Simulation summary

Task: estimate the rev-vdW-DF2 result for NbF5 (C2/m).
Answer: E_form -3.2 eV atom⁻¹
When it is measured, the formation enthalpy is -1814.7 kJ/mol (298 K).

Task: estimate the LAK result for tetragonal CsPb2Br5.
Answer: E_form -1.4 eV atom⁻¹

Task: estimate the AM05 result for chalcopyrite MgSiP2.
Answer: E_form -0.4 eV atom⁻¹

Task: estimate the RPBE result for hexagonal Pb5(PO4)3Cl (P63/m, no. 176).
Answer: E_form -1.7 eV atom⁻¹

Task: estimate the optB88-vdW result for ferroelectric LiNbO3 (R3c).
Answer: E_form -2.8 eV atom⁻¹
In the lab, it shows a formation enthalpy of -1338 kJ/mol.

Q: What does r2SCAN+rVV10 give for diopside (CaMgSi2O6) (C2/c, no. 15)?
A: The E_form is -3.2 eV atom⁻¹.
As measured, it has a formation enthalpy of -3201.5 kJ/mol (diopside, 298.15 K).

Q: What does PBE+D3 give for zinc-blende ZnS (F-43m, no. 216)?
A: The E_form is -0.8 eV atom⁻¹.
In the lab, it shows a formation enthalpy of -206 kJ/mol (298 K, thermochemical tables).

Task: estimate the B3LYP result for zinc-blende CuF.
Answer: E_form -1.2 eV atom⁻¹

Task: estimate the RPA result for UB2 (P6/mmm) (on the r2SCAN structure).
Answer: E_form -0.6 eV atom⁻¹
In experiments on it, the formation enthalpy is -161.5 kJ/mol (298 K).

Q: What does r2SCAN+rVV10 give for LiMnPO4 (Pnma)?
A: The E_form is -2.5 eV atom⁻¹.

Task: estimate the r2SCAN+D3 result for orthorhombic La3Ni (Pnma, no. 62).
Answer: E_form -0.2 eV atom⁻¹
When it is measured, the formation enthalpy is -52.1 kJ/mol.

Task: estimate the LDA result for δ-AuSn (P63/mmc, no. 194).
Answer: E_form -0.2 eV atom⁻¹
Measurements on AuSn (P63/mmc) find a formation enthalpy of -30.8 kJ/mol, or -0.1596 eV/atom (solution calorimetry).

Q: What does LDA give for monoclinic Gd(NO3)(OH)2 (P21, no. 4)?
A: The E_form is -1.9 eV atom⁻¹.

Task: estimate the r2SCAN result for CdI2-type MgI2 (P-3m1).
Answer: E_form -1.2 eV atom⁻¹
When it is measured, the formation enthalpy is -359.8 kJ/mol, or -1.243 eV/atom (298 K).

Q: What does MS2 give for triclinic NbI5 (P-1, no. 2)?
A: The E_form is -0.4 eV atom⁻¹.
Experiment gives NbI5 (phase not stated) a formation enthalpy of -64.6 kcal/mol (298 K).

Task: estimate the PBE+D3 result for LaOs4Sb12 (Im-3).
Answer: E_form -0.2 eV atom⁻¹

Task: estimate the PBE result for LuPd3 (Pm-3m).
Answer: E_form -0.9 eV atom⁻¹

Task: estimate the BEEF-vdW result for H-phase Ti2AlC.
Answer: E_form -0.7 eV atom⁻¹

Task: estimate the r2SCAN result for cubic Li2S.
Answer: E_form -1.5 eV atom⁻¹
In experiments on it, the formation enthalpy is -441.4 kJ/mol (298 K).

Q: What does r2SCAN0 give for orthorhombic perovskite TbScO3?
A: The E_form is -3.9 eV atom⁻¹.

Q: What does revPBE+D3 give for orthorhombic Cs2HgCl4 (Pnma, no. 62)?
A: The E_form is -1.6 eV atom⁻¹.

Task: estimate the HSEsol result for FeB-type LaSi.
Answer: E_form -0.8 eV atom⁻¹
In the lab, it shows a formation enthalpy of -130 kJ/mol (298 K).

Task: estimate the rVV10 result for orthorhombic CsSnI3 (Pnma, no. 62) (remark: it relaxed far from the starting structure).
Answer: E_form -1.0 eV atom⁻¹

Task: estimate the MS2 result for cubanite (CuFe2S3).
Answer: E_form -0.3 eV atom⁻¹